monoclinic CuYSe₂ [P2₁/c], point defect Zr_Y, 1 in 8 by r²SCAN => cell spin magnetic moment 1 Bohr magnetons, maximum site-projected spin moment 0.549 Bohr magnetons
(100) orthorhombic YBaNO surface [Pca2₁], 3.6 Å film by HISS => calculated band gap Eg 1.98 eV
rhombohedral LaCaAsSe [R3m] by r²SCAN => orientationally averaged effective hole mass (harmonic average) 0.681 m₀
Sr2MgIr4Ge3 [P-4m2], neutral H interstitial, 30-atom cell by optB88-vdW => DOS within ~0.4 eV of EF 0.363 states/eV per atom
(110) tetragonal Al₄Co₅Cr surface [P4/mmm], 4.0 Å film by r²SCAN (remark: doubtful) => calculated band gap Eg 0.00 eV
TaMnNiRh5 [Pmmm] by LDA => net spin moment 0.39 μB/atom
monoclinic Cu₂AgAu₂Pd₂ [C2/m], neutral point defect V_Pd, 28-atom cell, from the pure elements by MACE-MPA-0 (machine-learned potential) => formation energy E_f 0.99 eV
SrPtGa [P-6m2], neutral C interstitial, 24-atom cell by TASK => DOS within ~0.4 eV of EF 0.533 states/eV per atom
orthorhombic GaInAsSb [Pmm2], neutral point defect In_As (site 3 of 3), 24-atom cell by HSE06 => calculated E_LUMO − E_HOMO 0.000 eV
LaLu2AlO6 [Pmn21], (110) surface, 9.3 Å film by PBEsol => calculated minimum direct band gap 2.479 eV
tetragonal SnZnTl₂Se₄ [I4̄2m], point defect Cd_Zn, 1 in 4 by PET-OMat-S (machine-learned potential) => ΔE_sub 0.11 eV
1T-NbS2 [P-3m1], Sb substituting for S, 1 in 18 by rVV10 => DOS within ~0.4 eV of EF 0.508 states/eV per atom
(100) tetragonal MoHf₂Si₂ surface [P4/mbm], 6.6 Å film by r²SCAN => average nearest-neighbor distance 2.558 Å, film thickness t from the outermost nuclear positions 5.267 Å, minimum nearest-neighbour distance 2.443 Å
famatinite Cu₃SbS₄ [I4̄2m], point defect Te_Sb, 1 in 4 by PBEsol => ΔE_sub 1.06 eV
monoclinic SnHf₄S₁₀ [C2/m], isolated sheet, 2 layers by rev-vdW-DF2 => conduction-band effective mass 0.41 m₀
chalcopyrite cadmium germanium arsenide [I4̄2d], point defect Te_As, 1 in 16 by rev-vdW-DF2 => ΔE_sub 0.15 eV
V2Nb3Ta2C7 [R3m], Ge substituting for C (site 6 of 7), 14.3% Ge by r²SCAN => lattice parameter a 3.117 Å, c 57.69 Å, ⟨dNN⟩ (dopant site, 6-fold coordination) 2.827 Å, relative change in mean atomic volume 9.283 %
tetragonal In₂PBi [I4̄2d], point defect Sn_Bi, 1 in 8 by vdW-DF-C09 (remark: doubtful) => cell spin magnetic moment 0.415 Bohr magnetons, maximum site-projected spin moment 0.084 Bohr magnetons
GaVO4 [C2/m] by HSE06 => lattice parameter a 11.97 Å, b lattice parameter 3.599 Å, c 6.623 Å, density 4.504 g cm⁻³, average nearest-neighbor distance 1.758 Å, lattice angle β of the conventional cell 107.4 degrees
TaNb2WS8 [Pmm2], P substituting for S (next to 1 Nb and 2 Ta), 1 in 16 by r²SCAN+rVV10 => DOS within ~0.4 eV of EF 0.498 states/eV per atom
(100) tetragonal RuLaGe surface [P4/nmm], 8.6 Å film by HSE06 => DOS within ~0.2 eV of EF 0.301 states/eV per atom
Ca2FeO3Br [P4/nmm] by rVV10 (remark: not the ground state) => B0 51 GPa
hexagonal Mo₃Ni₂O₈ [P6₃mc] by PBEsol+SOC => maximum site-projected spin moment 1.496 Bohr magnetons, largest single-atom μ_orb (magnitude) 0.199 Bohr magnetons; vs experiment: ordered moment = 1.1 μB (hexagonal, polar honeycomb M2Mo3O8 type, single crystal, for Ni, 2 K, single-crystal neutron diffraction)
tetragonal Pd₉Sc₂Te [P4/mmm] by rVV10 => DOS within ~0.4 eV of EF 0.716 states/eV per atom
orthorhombic CuBeCsS₂ [Cmme], point defect Ga_Be, 1 in 8 by HSE06 (remark: doubtful: it includes the strain energy of another functional's geometry) => ΔE_sub 2.43 eV
orthorhombic IrTaSi [Pnma], neutral point defect Cᵢ, 24-atom cell by PBEsol => DOS within ~0.4 eV of EF 0.355 states/eV per atom
tetragonal NiPd₃Fe₄ [I4/mmm] by PBEsol+DMFT => largest long-lived d-shell local moment in the paramagnetic state 2.594 Bohr magnetons, maximum instantaneous local moment of a d shell 2.798 Bohr magnetons
rhombohedral Al₃Sc₅N₈ [R3̄m] by PBEsol => B0 227 GPa
FeNi5Ga2 [I4/mmm], (100) surface, 3.7 Å film by HSE06 => calculated band gap Eg 0.00 eV
monoclinic H₆InGaN₂F₆ [Cm] by r²SCAN+D3(BJ) (remark: doubtful: it includes the strain energy of another functional's geometry) => ΔEf -1.71 eV per atom
ZrMoN2 [R-3] by HSE06 => DOS within ~0.4 eV of EF 0.219 states/eV per atom
tetragonal In₂Zr₉Sc [P4/mmm] by PBEsol => DOS within ~0.4 eV of EF 1.096 states/eV per atom